Simulation summary

Compound; Space group; System; experimental value; Theory; Remark; Result
Zn₂NCl; P3m1; V_Zn× (3-fold site), biaxially strained by +2% in the (0001) plane (ordered-cell indices), supercell of 36 atoms, chemical potentials of the pure elements; -; SevenNet-0+D3(BJ) (machine-learned potential); -; E_form 4.22 eV
tetragonal HfO₂(100) slab; -; thickness t = 7.2 Å; -; PBE; -; "mean nearest-neighbour distance 2.023 Å; z_max − z_min of the slab's atomic positions 5.688 Å; shortest interatomic contact 2.008 Å"
Nb2CP; P63/mmc; neutral Nb vacancy, 32-atom cell, from the pure elements; -; PET-MAD-S 1.6 (machine-learned potential); -; E_form 3.90 eV
Mg4SnSiO8; F-43m; Ga substituting for Mg, 1 in 8; -; PBEsol+D3(BJ); doubtful: it includes the strain energy of another functional's geometry; substitution energy 3.69 eV
Zr₂CSe(112̄0) slab; R3̄m; thickness t = 5.2 Å; -; PBE; -; E_vac − EF 3.71 eV
CsGaS₂-mC16(001) slab; C2/c; thickness t = 11.0 Å; -; HSE06; -; electron affinity χ 2.25 eV
MoSi; P2₁3; -; -; PBEsol; -; "length of lattice vector a 4.840 Å; D_calc 7.268 g/cm3; mean nearest-neighbour distance 2.429 Å; shortest interatomic contact 2.429 Å"
AuAg₁₂In₃; Pmmm; -; -; rSCAN; -; electronic density of states near the Fermi level (within about 0.4 eV) 0.281 states/eV per atom
ordered Si₀.₅Ge₀.₅; P3̄m1; As_Ge (next to 4 Si), 1 out of 16; -; PBEsol; doubtful; "cell spin magnetic moment 0.248 Bohr magnetons; largest local magnetic moment (spin contribution) 0.007 Bohr magnetons"
Ta3Te4S2; -; sheet; -; LDA; doubtful: it includes the strain energy of another functional's geometry; formation energy per atom -0.54 eV atom⁻¹
LiInO2; I41/amd; under +1.2% of biaxial strain in the (001) plane; LiInO2 (I41/amd): optical gap 4.0 eV (from a Tauc plot, at an unstated temperature, by diffuse reflectance, on a powder); HSE06; -; "calculated largest energy gap near the Fermi level 3.513 eV; calculated energy gap between occupied and unoccupied states 3.513 eV"
TiMoRe₂(110) slab; Fm3̄m; thickness t = 8.8 Å; -; PBEsol; -; calculated energy band gap 0.00 eV